DFT results

Q: What does PBEsol give for LiAgCrO4 [I-4, No. 82] (uniaxial [001] strain of +3.6%)?
A: The median energy of the optical transitions is 4.189 eV, the energy relative to the unstrained cell is 1.368 meV/atom and the uniaxial stress, positive in tension is 0.902 GPa.

Q: What does HSE06 give for Li3AgH4Se4 [P2]?
A: The volume is 19.0 Å³ per atom.

Task: estimate the non-SCC DFTB+LJ (tight binding) result for C4H12Si [Pnma] (at 6 GPa) (remark: doubtful).
Answer: hole mass (harmonic mean over directions) 6.982 m_e

Task: estimate the r2SCAN+D3(BJ) result for C18H16S2 [P21/c, No. 14] (under 4.5 GPa).
Answer: longest distance from H to its first shell of neighbours 1.096 Å and change in volume -17.27 %

Task: estimate the r2SCAN result for Ba2Pt2Au2BiAsP2 [P4mm].
Answer: volume 22.3 Å³ per atom

Task: estimate the LDA result for Au2I4BrCl [Pm, No. 6] (remark: doubtful: it includes the strain energy of another functional's geometry).
Answer: energy of formation -0.30 eV per atom

Q: What does r2SCAN+D3(BJ) give for C5BCl2MnO5 [Fdd2] (at 1 GPa)?
A: The volume is 15.4 Å³ per atom.
Measurements on C5BCl2MnO5 (Fdd2) at ambient pressure find a volume of 17.30 Å³/atom (173 K, diffraction).

Task: estimate the PET-OMAD-S (machine-learned potential) result for Pd2AuAl [P4/mmm, No. 123].
Answer: shear modulus (Hill average) 46.65 GPa, Young's modulus (Hill average) 128.1 GPa, elastic constant C11 220.2 GPa, elastic constant C12 130.0 GPa, elastic constant C13 154.7 GPa and elastic constant C33 195.1 GPa